First-principles data

trigonal B2NP (space group #156) by r2SCAN meta-GGA => hole mass (harmonic mean over directions) 0.316 m_e
monoclinic TaPtS4 (space group #10) by DFT-LDA => density of states within about 0.2 eV of the Fermi level 0.540 states/eV per atom
orthorhombic Zn3SeTe2 (space group #44) by r2SCAN meta-GGA => theoretical smallest direct gap 1.675 eV
In5AlP6 (space group P-4m2), -1.2% uniaxial strain along [001] by WC => hole mass (harmonic mean over directions) 0.150 m_e
LaSb2AlO6 (space group R3), at 7.5 GPa by DFT (PBEsol) => lattice constant a 5.770 Å, lattice constant c 13.27 Å, density 6.579 g/cm³, mean distance to the nearest neighbour 2.012 Å, mean distance from the Al site to its 6 nearest neighbours 1.948 Å
kesterite-type Cu2MnSnS4 by PET-OMat-S (machine-learned potential) => volume 21 Å³/atom
rhombohedral YTlSSe (space group #160) by revPBE => mean electron mass 1.43 m_e
SeS (space group P2), at 1.5 GPa by PBE+D3(BJ) => volume 22 Å³/atom
monoclinic Zr4Mo5Fe3 (space group #12), +1% uniaxial strain along [010] by DFT (PBE) => longest distance from Fe to its first shell of neighbours 2.639 Å, mean transverse strain -0.340 %
Cr3Si-type V3Ge by PET-OMAD-S (machine-learned potential) => volume 13 Å³/atom; vs expt.: volume = 13.48 Å³/atom (diffraction)
tetragonal Ba3HfTi2O9 (space group #99) by DFT (PBE) => lattice constant a 4.096 Å, lattice constant c 12.33 Å, density 6.666 g/cm³, mean distance to the nearest neighbour 2.166 Å
B2 WMo by rev-vdW-DF2 => density of states within about 0.2 eV of the Fermi level 0.522 states/eV per atom, mean Fermi velocity 6.339 10⁵ m/s
cubic In3GaN4 (space group #221) by r2SCAN meta-GGA => volume 12 Å³/atom
tetragonal Pb2MoWO8 (space group #82), -3% uniaxial strain along [110] by DFT (PBE) => energy relative to the unstrained cell 3.743 meV/atom, uniaxial stress, positive in tension -2.579 GPa
monoclinic Bi4AsO4Br (space group #12), -3% biaxial strain in the (001) plane by SevenNet-l3i5 (machine-learned potential) => volume 20 Å³/atom
monoclinic Mg4PdZn (space group #12), +1% uniaxial strain along [010], other dimensions held by DFT (PBE) => density of states within about 0.2 eV of the Fermi level 0.280 states/eV per atom